First-principles data

1. C5H5Br2N (Pca2_1), at p = 3 GPa: rVV10 (remark: without LO-TO splitting) highest Γ-point phonon frequency 3157 cm⁻¹
2. Sn2SeTe (P4/mmm), at the lattice parameters of Ge2SeTe: HSE06 calculated electronic band gap 0.00 eV
3. Nb3Ta2Te4 (Cm): HSE06 (remark: doubtful: it includes the strain energy of another functional's geometry) formation energy per atom -0.40 eV atom⁻¹
4. BiS2 (C2/m), +1.6% uniaxial strain along [001]: rev-vdW-DF2 hole effective mass (harmonic mean over directions) 0.316 m_e, strain energy 0.715 meV/atom, axial stress under uniaxial loading (tensile positive) 0.649 GPa
5. Al5TaTi4 (P4/mmm), (001) biaxial strain, ε = +0.8%: EAM (force field) mean atomic volume 17.5 Å^3/atom
6. Pd5Fe2 (C2/c): EAM (force field) softest optical mode frequency at q = 0 (negative if unstable) 80.36 cm⁻¹
7. CoPd2Y2 (Immm), at p = 15 GPa: r²SCAN average DOS within approximately ±0.2 eV of the Fermi level 0.782 states/eV per atom
8. SrCl2 (Pnnm), at the lattice parameters of CaCl2: PBEsol avg. NN distance r_NN 2.778 angstrom, mean bond length between the Sr site and its 6 nearest neighbours 2.781 angstrom
9. BiLi2TlCl6 (R-3), at p = 0.5 GPa: GLLB-SC electron effective mass m* 0.93 m_e
10. Mg2MnGa3 (R-3m): r²SCAN cell parameter a 5.415 angstrom, c-axis length 11.99 angstrom, D_calc 5.118 g cm⁻³, avg. NN distance r_NN 2.660 angstrom
11. Y5SiS4 (I4/m): PET-OMAD-S (machine-learned potential) softest optical mode frequency at q = 0 (negative if unstable) 105.3 cm⁻¹
12. C12H12N2Te2 (P-1), at p = 3 GPa: HSE06+D3 calculated electronic band gap 1.97 eV
13. Mn2CoGe (F-43m): LDA (remark: doubtful) total magnetic moment per atom 0.73 Bohr magnetons per atom [measured: saturation moment per atom 0.7475 μB (polycrystal, 5 K, SQUID)]
14. Ni3Pd2Fe3Mn2 (P4/mmm): PBEsol mean atomic volume 12.1 Å^3/atom
15. Fe2Ga2S5 (P-3m1): rVV10 (remark: not the ground state) total magnetic moment per atom 0.80 Bohr magnetons per atom
16. InRhCo2C (P4/mmm): LDA average DOS within approximately ±0.2 eV of the Fermi level 0.499 states/eV per atom
17. Pt2CoTi2Si4 (P-3m1): MACE-MPA-0 (machine-learned potential) formation energy per atom -0.62 eV atom⁻¹
18. Hg2Zn5S7 (I-4m2), -3% biaxial strain in the (001) plane: PBEsol electron effective mass m* 0.13 m_e
19. antiperovskite SnBa3O (Pm-3m), at p = 2 GPa: PBEsol+D3(BJ) mean atomic volume 29.2 Å^3/atom [measured: SnBa3O (Pm-3m) at ambient pressure: volume 32.34 Å³/atom (diffraction)]
20. Fe2MnNi4 (Imm2): PET-OMat-S (machine-learned potential) formation energy per atom -0.02 eV atom⁻¹
21. Ni3Fe2Mn2 (R3m): MEAM (force field) mean atomic volume 11.6 Å^3/atom
22. Mo2NbTa3 (I4/mmm), I4/mmm-type order, 67% pairs of dissimilar atoms: optB88-vdW (remark: doubtful: it includes the strain energy of another functional's geometry) energy relative to the P4/mmm ordering 10.81 meV/atom
23. HfLi2F6 (P-31m): GW (G0W0@r²SCAN) calculated direct band gap 12.26 eV
24. CuZrF6 (I4/m): PBEsol (remark: doubtful: the cells may differ in a second way, such as a distortion that only some of them made, so their differences needn't come from the stated change) cell parameter a 5.657 angstrom, c-axis length 8.018 angstrom, avg. NN distance r_NN 2.000 angstrom
25. TaFePb2O6 (P4/mmm), under biaxial strain of -3.6% in the (110) plane, other dimensions fixed: HSE06 (remark: not the ground state) total magnetic moment per atom 0.50 Bohr magnetons per atom
26. TaO2 (I4_1/a), shear strain of +3% between the [110] and [001] directions: r²SCAN calculated electronic band gap 0.68 eV [measured: TaO2 (P42/mnm): band gap 0.3 eV (film, spectroscopic ellipsometry)]
27. Pd2CaSrO6 (Amm2), -2.4% uniaxial deformation along [010]: r²SCAN (remark: doubtful) electron effective mass m* 1.42 m_e
28. Mg3ZnS2Se2 (P3m1): r²SCAN D_calc 3.180 g cm⁻³, avg. NN distance r_NN 2.457 angstrom, cell parameter a 4.051 angstrom, c-axis length 13.24 angstrom, mean bond length between the Mg site and its 4 nearest neighbours 2.498 angstrom
29. FeSbO4 (I4_1md), (001) biaxial strain, ε = -2.4%: r²SCAN+rVV10 (remark: doubtful: the result may have an error that comes from the set-up or the analysis) largest local magnetic moment (spin contribution) 3.976 μB
30. CdTi2I4 (C2/m), (001) biaxial strain, ε = +0.8%: HSE06 calculated direct band gap 0.300 eV
31. C30H18 (C2/c): rVV10 calculated direct band gap 1.142 eV
32. Sc2SrS4 (I422), at the lattice parameters of SrAl2S4: r²SCAN calculated direct band gap 1.740 eV